First-principles data

zinc-blende AlP in F-43m, (110) surface, 5.8 Å film
functional: HSE06
calculated band gap: 1.01 eV
experiment: bulk AlP (F-43m): band gap 2.45 eV (300 K, indirect absorption edge)

monoclinic GaTe, isolated sheet, 1-layer
functional: PBE+D3
VBM depth below vacuum: 4.92 eV
experiment: GaTe (C2/m): ionisation energy 4.95 eV

YAl2N3 in P-3m1, (10-10) surface, 8.1 Å film
functional: BLYP
work function: 3.66 eV

ordered Sn0.25Si0.75(100) surface in Pmma, 7.9 Å layer with hydrogen surface passivation
functional: RPBE
remark: doubtful: it includes the strain energy of another functional's geometry
surface energy referenced to the bulk and molecular H2: 0.071 J m⁻²

FeNbO4 in F222, Co_{Fe} center, substituted fraction x = 1/6
functional: PBEsol
a-axis length: 5.413 Å
lattice constant b: 5.415 Å
unit-cell parameter c: 9.866 Å
average nearest-neighbor distance at the 6-coordinate dopant site: 2.008 Å
relative change in volume per atom: -0.544 %

ZnSiO3 in C2/m
functional: rigid-ion Morse (force field)
remark: doubtful: it relaxed to a cell whose proportions differ from the given one's by over 8%
frequency of the lowest Γ-point optical mode (negative values denote imaginary frequencies): 101.5 1/cm

TaSnSe2S2 in Pm, isolated sheet, 1-layer
functional: PBE+D3(BJ)
DOS within ~0.2 eV of EF: 0.374 states/eV per atom

Mg2AsI in R3m, (11-20) surface, 6.7 Å film
functional: PBE+D3
remark: doubtful: it includes the strain energy of another functional's geometry
surface energy σ: 0.45 J m⁻²